hafnium mononitride (space group P6$_{3}$mc, no. 186), (11$\bar{2}$0) face, 3.5 Å thick; PBE; density of states within about 0.2 eV of the Fermi level 0.493 states/eV per atom
ordered K$_{1.5}$Na$_{1.5}$SbO$_{4}$ (space group P2, no. 3); PBEsol; energy of formation -1.6 eV per atom
monoclinic silver(I) carbonate, (001) face, 4.9 Å thick; PBEsol; electron affinity 4.3 eV
ordered Ba$_{0.5}$Sr$_{0.5}$Zr$_{0.5}$Ti$_{0.5}$O$_{3}$ (space group I$\bar{4}$, no. 82); PBEsol; density 5.771 g/cm³; mean distance to the nearest neighbour 2.134 Å; lattice constant a 5.709 Å; lattice constant c 8.123 Å; mean distance from Zr to its 6 nearest neighbours 2.088 Å; mean distance from Ti to its 6 nearest neighbours 1.971 Å
SnGe3Se2S2 (space group Pm); rev-vdW-DF2; mean distance from S to its 3 nearest neighbours 2.537 Å
AuCrV2O7 (space group C2); PBEsol; lattice constant a 7.135 Å; lattice constant b 7.983 Å; lattice constant c 4.952 Å
epsilon-gallium(II) selenide, nanosheet, 4L; PBE+D3(BJ); hole mass (harmonic mean over directions) 1.790 m_e
Ta$_{2}$Se$_{3}$S$_{2}$ (space group C2/m, no. 12); LDA (remark: doubtful: it includes the strain energy of another functional's geometry); energy of formation -0.7 eV per atom
ScCu$_{2}$InO$_{4}$ (space group P$\bar{3}$m1, no. 164), $\mathrm{N_{O}}$ (site 2 of 2), dopant: N, 25%; r²SCAN (remark: doubtful: the cell isn't fully relaxed); net spin moment of the cell 1 μB; largest spin moment on one atom 0.494 μB
NbWSi$_{4}$ (space group Cmmm, no. 65), (010) face, 12.1 Å thick; r2SCAN+rVV10 (remark: doubtful: it includes the strain energy of another functional's geometry); surface energy 2.5 J/m²
ordered Hf$_{0.8}$Ti$_{0.2}$S$_{0.4}$Se$_{1.6}$ (space group P3m1, no. 156), neutral $\mathrm{Ti_{Hf}}$ (site 1 of 4), 45-atom supercell; r2SCAN+D3(BJ); mean outward shift of the defect site's first shell of neighbours -0.074 Å; largest shift of a host atom 0.081 Å
zincblende magnesium telluride, neutral $\mathrm{Vac_{Te}}$, Mg-rich limit, 32-atom supercell; WC (remark: doubtful: it includes the strain energy of another functional's geometry); defect formation energy 1.4 eV
ordered Mg$_{0.75}$Zn$_{0.25}$O (space group R$\bar{3}$m, no. 166); HSEsol; calculated band gap 5.1 eV
indium gallium zinc oxide (space group R3m, no. 160), neutral $\mathrm{Vac_{O}}$ (next to 1 Ga and 3 In), 28-site supercell, all Δμ = 0 relative to the elemental phases; PBE (remark: doubtful: it includes the strain energy of another functional's geometry); defect formation energy 4.1 eV
germanium oxide (space group I4$_{1}$/amd, no. 141), $\mathrm{S_{O}}$, 1/20 substitution; PBE0@PBE; calculated widest gap near the Fermi level 3.540 eV; calculated gap between filled and empty levels 3.540 eV [lab value: undoped GeO2 (amorphous): optical gap = 5.63 eV]
CaMgH$_{4}$ (space group P2$_{1}$/m, no. 11), (100) face, 5.8 Å thick; SCAN; ionization potential 6.0 eV
Ru$_{3}$Rh$_{4}$ (space group C2/m, no. 12), (100) face, 13.4 Å thick; PET-OMAD-S (machine-learned potential); surface energy 2.8 J/m²
Janus PtSSe (space group P3m1, no. 156), nanosheet, 4L; PBE+D3(BJ); cleavage energy 0.7 J/m²
body-centered cubic molybdenum, (111) face, 4.5 Å thick; PBEsol; surface energy 3.3 J/m² [lab value: Mo (bcc, Im-3m): mean surface energy = 2.2 J/m²]
chalcopyrite CuAlS2 (space group I-42d); PBE; calculated smallest direct gap 1.617 eV [lab value: band gap = 3.49 eV (300 K, optical)]
ordered ZnS$_{0.5}$Se$_{0.5}$ (space group R3m, no. 160), $\mathrm{P_{Se}}$, 1/7 substitution; PBE; lattice constant a 3.918 Å; lattice constant c 19.43 Å; mean distance from the doped site to its 4 nearest neighbours 2.317 Å; change in volume per atom -1.157 %
zinc-blende FeN (space group F-43m), (110) surface, 6.0 Å film; WC; electron affinity 5.0 eV
Hf$_{4}$AuCu (space group C2/m, no. 12), (100) face, 17.2 Å thick; PBE; work function 3.9 eV
Ga$_{2}$AlAs$_{3}$ (space group Imm2, no. 44), (010) face, 6.1 Å thick; optB88-vdW; calculated band gap 0.5 eV